Simulation summary

compound	space group	case	lab value	functional	remark	result
rhombohedral ZnRu4Ti3(11-20) surface	R-3m	film thickness 8.6 Å	-	PET-MAD-S 1.6 (machine-learned potential)	-	surface energy 2.63 J/m2
hexagonal SnInTi4C2	P-6m2	neutral Ti-on-In antisite (Ti_In), 32-atom supercell, referenced to the pure elements	-	r2SCAN	-	formation energy 1.31 eV
ordered Sc0.6Ga0.4N	-	(001)-oriented film, approximately 8 Å thick, {110} in cubic notation	-	MVS	-	calculated band gap 0.30 eV
orthorhombic Pt3Mo(110) surface	Pmmm	film thickness 9.0 Å	-	r2SCAN+SOC	-	density of states within about 0.2 eV of the Fermi level 0.886 states/eV per atom
tetragonal ordered ZnSe0.75Te0.25	I-42m	neutral Se-on-Te antisite (Se_Te), 32 atoms per supercell	-	r2SCAN	-	mean outward shift of the defect site's first shell of neighbours -0.124 Å; largest shift of a host atom 0.124 Å
monoclinic Pt4Pd4Rh	Cm	-	-	optB86b-vdW	-	density of states within about 0.4 eV of the Fermi level 1.673 states/eV per atom
Mn2GeO4	Pbam	(010) surface, 4.6 Å film	-	HSE06	not the ground state	electron affinity 3.09 eV
triclinic SnPb2S2Se	P1	P dopant on a Se site (P_Se) (next to 3 Pb and 3 Sn), 1-in-6 replacement	-	HSE06	doubtful: it includes the strain energy of another functional's geometry	substitution energy 1.49 eV
tetragonal Zn6Cr	I4/mmm	Al dopant on a Zn site (Al_Zn) (site 1 of 2), 1-in-24 replacement	-	PBEsol	-	lattice constant a 5.227 Å; lattice constant c 7.462 Å; mean distance from the doped site to its 10 nearest neighbours 2.636 Å; change in volume per atom -0.204 %
monoclinic ordered CuTe0.5S0.5	P2_1	-	-	HSE12s	-	calculated band gap 0.00 eV
L12 AuCu3	Pm-3m	Lu substituting for Au, 1 in 8	-	HSE06	doubtful	substitution energy 0.10 eV
tetragonal NiPd6Ti	P4/mmm	neutral Pd vacancy (V_Pd) (site 2 of 2), 32-atom supercell, referenced to the pure elements	-	PET-OMat-S (machine-learned potential)	-	formation energy 1.63 eV
VWPt6	P-6m2	neutral H interstitial, 24-atom cell	-	SG4	-	density of states within about 0.4 eV of the Fermi level 0.798 states/eV per atom
rhombohedral Bi2CuK4Cs	R-3m	-	-	PBEsol	-	formation energy -0.30 eV/atom
tetragonal ordered Hf0.5Ti1.5Pd(110) surface	P4mm	film thickness 4.4 Å	-	PBEsol	-	surface energy 2.02 J/m2
trigonal TiZr2S2Se4	P3m1	neutral Zr-on-Se antisite (Zr_Se) (site 2 of 4), 36-atom supercell, referenced to the pure elements	-	LDA	doubtful: it includes the strain energy of another functional's geometry	formation energy 1.99 eV
monoclinic AgYS2	C2/m	-	-	HSE06	-	lattice constant a 14.97 Å; lattice constant b 4.029 Å; lattice constant c 6.977 Å; density 4.598 g/cm³; mean distance to the nearest neighbour 2.577 Å; β of the conventional cell 116.5 °
orthorhombic CdCu2I4	Fmm2	-	-	HSE06	-	density 5.145 g/cm³; mean distance to the nearest neighbour 2.674 Å; mean distance from Cu to its 4 nearest neighbours 2.650 Å
triclinic Nb8Ti2Ge3Si3	P1	neutral interstitial H atom (H_i), 32 atoms per supercell	-	OFR2	-	density of states within about 0.4 eV of the Fermi level 0.621 states/eV per atom
tetragonal Al2Co3Ir2Ti	P-4m2	neutral Co vacancy (V_Co) (8-fold site), 32-atom supercell, referenced to the pure elements	-	r2SCAN	-	formation energy 1.67 eV
tetragonal CuNi8	I4/mmm	neutral Cu-on-Ni antisite (Cu_Ni) (next to 2 Cu and 10 Ni), 27 atoms per supercell	-	r2SCAN+rVV10	-	density of states within about 0.4 eV of the Fermi level 1.128 states/eV per atom; spin polarisation near the Fermi level -73.54 %; net spin moment of the cell 16.51 μB; largest spin moment on one atom 0.784 μB
hexagonal ZnRh2Y3Mg3(10-10) surface	P-62m	film thickness 12.8 Å	-	WC	doubtful	density of states within about 0.2 eV of the Fermi level 0.760 states/eV per atom
tetragonal CuMn4Ti5	P4/mmm	-	-	PBEsol	-	lowest optical phonon at the zone centre (negative if imaginary) 44.89 cm⁻¹
Cs2Rb2Cd4Sb3As	I4mm	-	-	r2SCAN	-	density 5.272 g/cm³; mean distance to the nearest neighbour 3.167 Å; lattice constant a 6.896 Å; lattice constant c 17.58 Å; mean distance from Sb to its 4 nearest neighbours 2.978 Å; mean distance from As to its 4 nearest neighbours 2.848 Å
NbWMo3	I4mm	(110) surface, 6.7 Å film	-	HSE06	-	work function 4.74 eV
tetragonal InPt6Cr	P4/mmm	neutral interstitial C atom (C_i), 32 atoms per supercell	-	HSE06	-	density of states within about 0.4 eV of the Fermi level 0.513 states/eV per atom; spin polarisation near the Fermi level 16.26 %; largest spin moment on one atom 3.313 μB
rosiaite-type MnSb2O6(11-20) surface	-	film thickness 10.4 Å	-	r2SCAN	-	magnetic moment 0.56 μB/atom
wolframite-type TaGaO4	-	Pt dopant on a Ga site (Pt_Ga), 1-in-4 replacement	undoped TaGaO4 (P2/c): band gap = 4.61 eV (powder, diffuse reflectance)	HSE06	-	calculated widest gap near the Fermi level 1.374 eV; calculated gap between filled and empty levels 1.323 eV; net spin moment of the cell 1 μB; largest spin moment on one atom 0.579 μB
3R-InAgO2(10-10) surface	-	film thickness 4.7 Å	-	WC	-	work function 5.39 eV
pyrite PdN2(110) surface	Pa-3	film thickness 3.4 Å	-	HSE06	-	electron affinity 4.46 eV
hexagonal InAu2Ca	P6_3/mmc	-	-	SevenNet-l3i5 (machine-learned potential)	without LO-TO splitting	highest zone-center phonon 163 cm-1
MnSe	P63mc	(10-10) surface, 3.6 Å film	-	SCAN+rVV10	not the ground state	electron affinity 3.51 eV